DFT results

rhombohedral La2GaYO6 (space group R-3) by DFT-PBE => cell volume per atom 13.9 Å^3/atom
cubic Cu3AgBr4 (space group P-43m), +2% biaxial strain in the (001) plane by DFT-HSE06 => calculated bandgap 2.02 eV
hexagonal NdNiPdAl3 (space group P6_3/mmc), -0.5% biaxial strain in the (0001) plane by DFT-PBEsol (remark: doubtful) => density of states N(E) averaged over approximately E_F ± 0.4 eV 1.411 states/eV per atom, degree of spin polarisation around E_F 59.16 %, total energy per atom referenced to zero strain -0.184 meV atom⁻¹
tetragonal TaVO5 (space group I4mm) by DFT-PBEsol => ΔH_f -2.42 eV per atom
TiMn2 (space group P63/mmc), -3% uniaxial strain along [1-100] by DFT-PBEsol => unit-cell edge length a 4.591 Å, c-axis lattice parameter 7.764 Å, density ρ 7.226 g/cm³, average nearest-neighbor distance 2.389 Å, distance from titanium to the closest atom in its first coordination shell 2.648 Å, maximum first-shell bond length around titanium 2.898 Å [experiment: unstrained TiMn2 (C14, P63/mmc): a = 4.835, c = 7.933 Å]
monoclinic MgPbGe2N4 (space group Cm), at 2.5 GPa by DFT-PBE => cell volume per atom 14.0 Å^3/atom
CaAl2Si2-type BaCd2As2 (space group P-3m1) by DFT-PBE => calculated bandgap 0.22 eV [experiment: band gap = 0.4 eV (CaAl2Si2-type trigonal, ceramic, four-probe electrical resistivity versus temperature)]
tetragonal PbSn4Se5 (space group I4/mmm) by DFT-r2SCAN => cell volume per atom 27.7 Å^3/atom
HfZr5O6 (space group P-6) by DFT-PBEsol => cell volume per atom 12.5 Å^3/atom
t-HfO2, +3% shear strain between [001] and [100] by PET-OMat-S (machine-learned potential) => total energy per atom referenced to zero strain 0.333 meV atom⁻¹, shear stress component 0.305 GPa
monoclinic ordered Zr0.25Ti0.75O2 (space group P2) by DFT-PBEsol (remark: without LO-TO splitting) => highest Γ-point phonon frequency 794 cm⁻¹
rhombohedral Ni4AuCuSn2 (space group R-3m) by DFT-PBEsol => density of states N(E) averaged over approximately E_F ± 0.2 eV 0.506 states/eV per atom